Formula	Space group	Case	Functional	Remark	Result	experiment
corundum-type Ga2O3	-	-	a calculation of effective masses (r²SCAN on HSE06's structure, without spin-orbit coupling)	-	density-of-states mass of the electrons 0.25 mₑ; density-of-states mass of the holes 6.84 mₑ; mean hole mass 1.93 mₑ; electrons' least distance to the next band, among the states near their edge 3.86 eV; electron mass in the lightest direction 0.26 mₑ; electron mass in the heaviest direction 0.26 mₑ	Ga2O3 (alpha (corundum, rhombohedral), R-3c): electron mass 0.316 m_e (film, along c, infrared ellipsometry)
ZnTiO3	Imma, #74	-	r2SCAN meta-GGA	-	net magnetic moment 0.0 μB/atom	-
LiCdZnTe3	P-3m1	(11-22) surface	r²SCAN+rVV10	-	surface energy 0.3 J/m2	-
Ni7Ir2Al8Si2	R-3m, #166	-	r2SCAN meta-GGA	-	shear modulus 69 GPa; Young's modulus 185 GPa	-
ScTi4N6	Cmcm, #63	(154) surface plane	r2SCAN meta-GGA	-	work function 3.1 eV	-
AlV(P2O7)2	P2_1, #4	(001) surface plane	r²SCAN+rVV10	a learned potential puts a cut that couldn't be used 0.16 J/m² lower	semilocal ionisation energy 9.15 eV; semilocal electron affinity 7.76 eV	-
CdIn2Te4	P-42m, #111	-	r²SCAN+rVV10, with faces that a learned potential relaxed and DFT didn't	-	formation energy of a 5 nm particle, from slabs that a learned potential relaxed and DFT didn't -0.325 eV per atom	-
Hf6Ti6CuC4N6	Pm, #6	-	r2SCAN meta-GGA	-	volume 12 Å³/atom	-